Computed values

When the (010) surface of TaW (Cmmm) (9.3 Å film) is calculated with DFT (PBEsol), the vacuum work function is 4.84 eV.
When half-Heusler hafnium nickel stannide(110) surface (F4̄3m) (8.6 Å film) is calculated with r2SCAN meta-GGA, the vacuum work function is 4.21 eV.
We ran DFT (PBE) on the (100) surface of Ni2GeSi (P21) (9.2 Å film) and found that its vacuum work function is 4.46 eV.
We ran RPBE on AgCoAl(100) surface (I4mm) (8.7 Å film) and found that its vacuum work function is 3.92 eV.
When a (100) slab of yttrium oxytelluride (Y₂O₂Te) (I4/mmm) (5.8 Å film) is calculated with DFT-LDA, the vacuum work function is 3.59 eV.
We ran rev-vdW-DF2 on PtPdSi₂(010) surface (P2₁/m) (7.1 Å film) and found that its vacuum work function is 4.99 eV.
We ran DFT (PBEsol) on the (11-20) surface of AgRu (P-6m2) (4.0 Å film) and found that its vacuum work function is 4.49 eV.
We ran r2SCAN meta-GGA on FeSi-type ZrSb(001) surface (8.4 Å film) and found that its vacuum work function is 3.93 eV.
When Au₂InSb(100) surface (P2₁/m) (11.2 Å film) is calculated with DFT (PBE), the vacuum work function is 4.50 eV.
We ran DFT (PBEsol) on ScAuGe(100) surface (P4/nmm) (4.8 Å film) and found that its vacuum work function is 3.82 eV.
We ran DFT (PBE) on dhcp cobalt metal(0001) surface (P6₃/mmc) (13.9 Å film) and found that its vacuum work function is 5.04 eV. Measurements on Co (hcp, P63/mmc) find a work function of 5.1 eV ((0001) face, 300 K, photoemission).
We ran DFT (PBEsol) on the (001) surface of MoSi2-type Hf2Cu (I4/mmm) (11.0 Å film) and found that its vacuum work function is 4.07 eV.
We ran r2SCAN meta-GGA on RuAl₂(101̄0) surface (P3̄m1) (19.8 Å film) and found that its vacuum work function is 4.32 eV.
We ran DFT (PBEsol) on hexagonal trisodium bismuthide(0001) surface (P6₃/mmc) (19.2 Å film) (remark: doubtful) and found that its vacuum work function is 2.82 eV.
We ran DFT (PBE) on WC-type tantalum(IV) carbide(112̄0) surface (7.6 Å film) and found that its vacuum work function is 3.96 eV. Experimentally, TaC (Fm-3m) has a work function of 3.93 eV (298 K).
We ran DFT (PBEsol) on YNi₂Si₂(100) surface (I4/mmm) (3.9 Å film) and found that its vacuum work function is 4.32 eV.